HSE gives β-krypton(II) fluoride (under an applied pressure of 0.5 GPa) a computed Eg of 4.71 eV.
HSE gives Mg2In (Immm) a computed Eg of 0.00 eV. In the lab, Mg2In (P-62m) shows a band gap of 0 eV (a metal, no gap).
HISS predicts that InGaAl2O6 (R-3) ([0001] axis strained uniaxially by -0.5%) has a computed Eg of 6.14 eV.
HSE predicts that Y3Ir2CuAl3 (P-62m) (lattice parameters set to Y3Ni2CuAl3 values) has a computed Eg of 0.00 eV.
GW (G0W0 from r²SCAN) predicts that SrCaAl2Si2O8F2 (C2) (biaxial ε∥ = -0.75%, (010) plane) has a computed Eg of 8.27 eV.
TM gives GaBAs2 (P3m1) (ε_biax = +2.4% in the (0001) plane, all other strains zero) (remark: doubtful: the gap is so narrow that the bands may be crossed or inverted) a computed Eg of 0.13 eV.
B3PW91 predicts that Rb3Li2I5 (Immm) has a computed Eg of 4.90 eV.
r²SCAN gives Sc2TiN2 (R-3m) (lattice parameters set to Sc2ZrN2 values) a computed Eg of 0.00 eV.
r²SCANh predicts that PoSe2 (P-1) has a computed Eg of 1.14 eV.
HSEsol+SOC gives ScIn3Se4Te2 (Cm) a computed Eg of 0.21 eV.
HSEsol gives SrMgAu2Si2 (P-3m1) a computed Eg of 0.00 eV.
LDA predicts that Ga5N4As (Imm2) has a computed Eg of 0.00 eV.
HSE12s+SOC predicts that PdAg3N (Pm-3m) has a computed Eg of 0.00 eV.
rVV10 gives Nb8Te3Se (I4mm) a computed Eg of 0.00 eV.
r²SCAN+D3(BJ) gives Mg2Zn4S3Se3 (P2/m) (lattice parameters set to Mg2Cd4S3Se3 values) a computed Eg of 0.58 eV.
r²SCAN+SOC gives LuOsH6 (R-3m) a computed Eg of 0.00 eV.
WC gives L12 NbRh3 a computed Eg of 0.00 eV.
optPBE-vdW predicts that PtPdTl (C2/m) has a computed Eg of 0.00 eV.
HSE predicts that lead diselenide (PbSe2) (I4/mcm) has a computed Eg of 0.27 eV.
DD-r²SCANH predicts that CoPSe (P213) has a computed Eg of 1.39 eV.
HSE12 predicts that VRh (P4/mmm) has a computed Eg of 0.00 eV.
vdW-DF2 gives Li2ZnSiS4 (I-42m) a computed Eg of 2.36 eV. Measurements on Li2ZnSiS4 (orthorhombic) find a band gap of 3.9 eV.
rSCAN predicts that L12 TiCo3 (Pm-3m) (remark: doubtful) has a computed Eg of 0.00 eV.
HSE gives Cd5ZnSSe5 (R3) (ε_biax = +1% in the (0001) plane, all other strains zero) a computed Eg of 1.72 eV.
evGW@r²SCAN predicts that CdAlAsSe (R3m) has a computed Eg of 2.36 eV.
HSE predicts that Mg2Sc2Au4B (I4/mmm) has a computed Eg of 0.00 eV.
HSE predicts that tetragonal zinc diphosphide has a computed Eg of 2.20 eV. Experiment gives it a band gap of 2.22 eV (roughly, an indirect gap, at 4.2 K, by optical absorption, on a single crystal).
r²SCAN+SOC predicts that ZrNb2N (P4/nmm) has a computed Eg of 0.00 eV.
HSE predicts that HfRuRhGa (F-43m) (biaxial ε∥ = +3%, (001) plane) has a computed Eg of 0.00 eV.
HISS gives ZnTiF6 (Fm-3m) a computed Eg of 7.79 eV.
HSE gives BeZn2CdSe4 (P-42m) a computed Eg of 2.46 eV.
r²SCAN gives Cs2TlCl3 (Immm) a computed Eg of 4.41 eV.